Calculated properties

## AlN2Sc, (11-20) thin film, about 9 Å thick ({110} on the underlying cubic axes), with In for the outermost Al
PBE results
ionization potential (IP): 3.73 eV

## NiAs-type PtSb, neutral Pt vacancy, 32-atom cell, Sb-rich
PET-MAD-S 1.6 (machine-learned potential) results
defect formation energy: -0.21 eV

## 3C-Ag, neutral vacancy, 27-atom cell
PBE results
average displacement of first-nearest-neighbor atoms away from the defect site: -0.032 Å
maximum atomic displacement in the host lattice: 0.032 Å

## Cl6CsNi2Rb [#187]
rSCAN results
remark: doubtful: it includes the strain energy of another functional's geometry
E_mix (ref. CsNiCl3 and RbNiCl3, both P63/mmc): 2.537 meV/atom

## NbP [#109], (1 1 0) slab, 3.5 Å film
r2SCAN results
workfunction: 4.23 eV

## scheelite-type O4SiZr, (0 0 1) slab, 13.3 Å film
PBE results
E_vac − E_CBM: 3.38 eV

## AuCu3-type LuPd3, Ti dopant on a Lu site, 12.5% Ti
PBEsol results
length of lattice vector a: 3.999 Å
mean distance between the dopant and its 12 nearest neighbours: 2.763 Å
relative change in volume per atom: -1.435 %

## GeNbSiTi [#8], neutral H at an interstitial site, 32-atom cell
r2SCAN results
maximum atomic displacement in the host lattice: 0.260 Å

## millerite (NiS) [R3m], neutral S vacancy, 30-atom cell
PBEsol results
average displacement of first-nearest-neighbor atoms away from the defect site: 0.081 Å
maximum atomic displacement in the host lattice: 0.137 Å

## GeSSe [#164]
WC results
electronic density of states near the Fermi level (within about 0.4 eV): 0.185 states/eV per atom

## Br5ClCs2Sn [#107]
PET-OMat-S (machine-learned potential) results
bulk modulus: 8 GPa

## Mo2Si10W3 [#69], (0 0 1) slab, 11.3 Å film
r2SCAN results
remark: doubtful
electronic density of states near the Fermi level (within about 0.2 eV): 0.361 states/eV per atom

## wurtzite InP [P63mc], (11-20) surface, 8.4 Å film
PBE results
E_vac − E_CBM: 3.96 eV
experiment: InP (F-43m): electron affinity = 4.4 eV (approximate value)

## O2Ti-II [#60], (1 0 0) slab, 6.8 Å film
r2SCAN results
surface energy γ: 1.43 J m-2
experiment: O2Ti (rutile, P42/mnm): mean surface energy = 2.2 J/m² (anhydrous surface)

## cubic CZr
PBE results
atomic volume: 13.1 Å^3/atom
experiment: volume = 12.98 Å³/atom (298 K, diffraction)

## Ge2Sn [#156], (11-20) slab, 6.3 Å film, hydrogen-capped
PBEsol results
computed Eg (direct): 1.282 eV